[LDA] YSc2Al3N6 in C2: calculated minimum direct band gap = 1.591 eV
[PBEsol] SnPtS2Te2, two-dimensional crystal (remark: doubtful: the gap is so narrow that the bands may be crossed or inverted): calculated minimum direct band gap = 0.355 eV
[GW (G0W0@PBE)] YGaAlN3 in P3m1, No. 156, cell parameters taken from YScAlN3: calculated minimum direct band gap = 2.326 eV
[PBE] MgGeN2 in R-3m, -2% biaxial strain in the (0001) plane: calculated minimum direct band gap = 3.138 eV [measured: MgGeN2 (Pna21): band gap = 4.28 eV (film, optical transmittance)]
[PBE] Lu2SiO5 (LSO) in P21/c, No. 14, -1.5% (001) biaxial strain: calculated minimum direct band gap = 4.845 eV [measured: unstrained Lu2SiO5 (C2/c): optical gap = 6.6 eV (8 K)]
[optB88-vdW] MoSSe in Cm, No. 8, -3.6% equibiaxial strain in (100), other strain components zero: calculated minimum direct band gap = 1.083 eV
[GW (G0W0@PBE)] LiScBr4 in Cmmm: calculated minimum direct band gap = 4.565 eV
[LDA] γ-indium monoselenide in R3m, No. 160: calculated minimum direct band gap = 0.197 eV [measured: smallest direct gap = 1.35 eV (rhombohedral)]
[GLLB-SC] Cu2WS4 (copper tungsten sulfide), two-dimensional crystal, in-plane strain: +1%, biaxial: calculated minimum direct band gap = 2.944 eV
[AM05] BaSrTi2O6 in P4/mmm: calculated minimum direct band gap = 1.906 eV [measured: BaSrTi2O6 (alloy, Pm-3m): smallest direct gap = 3.96 eV (film, optical transmittance)]
[AM05] TiSn2S4Se2 in P-3m1, No. 164: calculated minimum direct band gap = 0.361 eV
[WC] HfSi2O6 in C222, No. 21, -2.4% equibiaxial strain in (100), other strain components zero: calculated minimum direct band gap = 5.466 eV
[PBE] Sn4Hf3GeN8 in Pm, No. 6, +0.5% (100) biaxial strain: calculated minimum direct band gap = 1.699 eV
[GLLB-SC] ordered Ti0.75Hf0.25O2 in Pm, No. 6: calculated minimum direct band gap = 5.442 eV
[PBE] BiScO3 (bismuth scandate) in Pmm2, No. 25: calculated minimum direct band gap = 1.138 eV
[LDA] LaYO3 (lanthanum yttrium oxide) in P3m1, No. 156, uniaxial strain ε = -1.2% along [1-100]: calculated minimum direct band gap = 4.327 eV